DFT (PBEsol) gives orthorhombic strontium titanate (Amm2) (+2% equibiaxial strain in (010)) a theoretical E_gap of 1.82 eV. Experimentally, unstrained SrTiO3 (cubic perovskite) has a band gap of 3.25 eV (indirect).

PBE+D3(BJ) gives S (Pm-3m) a volume of 16.5 A^3/atom. As measured, S (Fddd) has a volume of 25.76 Å³/atom (298 K, diffraction).

HSE06@PBE gives YNbO4 (Cmmm) a theoretical E_gap of 4.29 eV. When YNbO4 (C2/c) is measured, the optical gap is 4.3 eV (luminescence excitation spectrum).

r2SCAN meta-GGA predicts that tetragonal ordered Ba0.5Ca0.5TiO3 (P4/mmm) (ordered P4/mmm structure with 33% unlike-atom pairs) has a relative energy E_rel (reference: Fm-3m ordering) of -18.55 meV per atom.

DFT (PBE) predicts that hexagonal BaAgAs (P63/mmc) (-1.5% axial strain in the [0001] direction) has a mean ε_trans of 0.267 %.

AM05 predicts that rhombohedral ZrSn3S8 (R-3m) has an electron effective mass m* of 0.46 m0.

MACE-MPA-0 (machine-learned potential) predicts that cubic LuNi4Sn (F-43m) (-0.5% equibiaxial strain in (001)) has a volume of 14.2 A^3/atom. Experimentally, unstrained LuNi4Sn (F-43m) has a volume of 14.18 Å³/atom (diffraction).

DFT (PBE) gives hexagonal WCr3N4 (P-6m2) (remark: doubtful) a volume of 8.8 A^3/atom.